compound	space group	case	method	result	experiment
InSe<sub>4</sub>V	P2/m, monoclinic	-	PBE+D3(BJ)	lattice constant a 5.621 Å; lattice constant b 3.491 Å; lattice constant c 6.739 Å; density 6.058 g/cm³; mean distance to the nearest neighbour 2.529 Å; β of the conventional cell 93.29 °	-
Hf2SiAs3	P-4m2	Pb substituting for As (8-fold site), 1 in 12	r2SCAN	lattice constant a 3.678 Å; lattice constant c 8.214 Å; mean distance from the doped site to its 8 nearest neighbours 2.801 Å; change in volume per atom 2.558 %	-
ordered Ge<sub>0.3</sub>Si<sub>0.7</sub>	Cm, monoclinic	As incorporated on the Si sublattice (As<sub>Si</sub>) (site 6 of 7), substituted fraction x = 1/21	PBE	lattice constant a 6.839 Å; lattice constant b 3.945 Å; lattice constant c 16.12 Å; mean distance from the doped site to its 4 nearest neighbours 2.474 Å; change in volume per atom 0.415 %	-
Hg<sub>2</sub>K	Imma, orthorhombic	Sr incorporated on the K sublattice (Sr<sub>K</sub>), substituted fraction x = 1/8	r2SCAN	lattice constant a 5.149 Å; lattice constant b 7.919 Å; lattice constant c 9.082 Å; mean distance from the doped site to its 16 nearest neighbours 3.787 Å; change in volume per atom -2.068 %	-
Ge<sub>11</sub>Si	P3m1, trigonal	Tl incorporated on the Si sublattice (Tl<sub>Si</sub>), substituted fraction x = 1/4	PBE	lattice constant a 4.063 Å; lattice constant c 20.09 Å; mean distance from the doped site to its 4 nearest neighbours 2.646 Å; change in volume per atom 1.492 %	-
Cu<sub>2</sub>GeSe<sub>3</sub>	Cc, monoclinic	-	PBEsol	lattice constant a 6.759 Å; lattice constant b 11.77 Å; lattice constant c 6.804 Å; density 5.679 g/cm³; mean distance to the nearest neighbour 2.376 Å; β of the conventional cell 109.3 °	a = 6.77, b = 11.862, c = 6.771 Å (single crystal, 293 K, single-crystal X-ray diffraction, on the paper's own axes); Cu2GeSe3 (tetragonal): density 5.63 g/cm³ (X-ray density, X-ray diffraction)
HfZr2TiO8	Cmm2	-	PBEsol	lattice constant a 6.750 Å; lattice constant b 6.756 Å; lattice constant c 6.326 Å	-
Ge<sub>2</sub>SeSnTe<sub>2</sub>	P3m1, trigonal	Sb incorporated on the Ge sublattice (Sb<sub>Ge</sub>) (next to 6 Te), substituted fraction x = 1/8	LDA	lattice constant a 4.147 Å; lattice constant c 10.45 Å; mean distance from the doped site to its 6 nearest neighbours 3.037 Å; change in volume per atom 1.124 %	-
Ca<sub>2</sub>O<sub>4</sub>Pb	Pbam, orthorhombic	-	PBE	lattice constant a 5.884 Å; lattice constant b 9.921 Å; lattice constant c 3.419 Å; density 5.846 g/cm³; mean distance to the nearest neighbour 2.248 Å; shortest distance between two atoms 2.159 Å	a = 5.832, b = 9.766, c = 3.375 Å (diffraction, on the paper's own axes)
AsInPt<sub>5</sub>	P4/mmm, tetragonal	Hg incorporated on the In sublattice (Hg<sub>In</sub>), substituted fraction x = 1/4	PBE	lattice constant a 4.048 Å; lattice constant c 7.207 Å; mean distance from the doped site to its 12 nearest neighbours 2.899 Å; change in volume per atom 0.217 %	-
S<sub>2</sub>Se<sub>4</sub>Zr<sub>3</sub>	R3, rhombohedral	Sb incorporated on the S sublattice (Sb<sub>S</sub>) (site 2 of 2), substituted fraction x = 1/8	PBE+D3(BJ)	lattice constant a 6.402 Å; lattice constant c 17.91 Å; mean distance from the doped site to its 3 nearest neighbours 2.899 Å; change in volume per atom -0.064 %	-
GaAl3	P21/m	-	PBE	lattice constant a 7.049 Å; lattice constant b 2.908 Å; lattice constant c 7.050 Å; density 3.676 g/cm³; mean distance to the nearest neighbour 2.846 Å; β of the conventional cell 109.6 °	-
altaite (PbTe)	-	-	r2SCAN	lattice constant a 6.536 Å; density 7.965 g/cm³; mean distance to the nearest neighbour 3.268 Å; shortest distance between two atoms 3.268 Å	a = 6.46 Å (single crystal, 300 K), density 8.16 g/cm³ (given as specific gravity)
ordered Hf<sub>0.5</sub>Zr<sub>0.5</sub>S<sub>2</sub>	P-3m1, trigonal	I incorporated on the S sublattice (I<sub>S</sub>) (next to 3 Zr), substituted fraction x = 1/16	rev-vdW-DF2	lattice constant a 3.634 Å; lattice constant c 12.01 Å; mean distance from the doped site to its 3 nearest neighbours 2.953 Å; change in volume per atom 3.289 %	-
C<sub>3</sub>GeO<sub>8</sub>	C2, monoclinic	Al incorporated on the C sublattice (Al<sub>C</sub>) (site 2 of 2), substituted fraction x = 1/6	PBEsol	lattice constant a 6.267 Å; lattice constant b 6.383 Å; lattice constant c 6.151 Å; mean distance from the doped site to its 4 nearest neighbours 1.740 Å; change in volume per atom 15.47 %	-
AlMn<sub>2</sub>SbY<sub>2</sub>	Amm2, orthorhombic	-	PBEsol	lattice constant a 5.721 Å; lattice constant b 3.928 Å; lattice constant c 10.86 Å; density 5.939 g/cm³; mean distance to the nearest neighbour 2.735 Å; shortest distance between two atoms 2.544 Å	-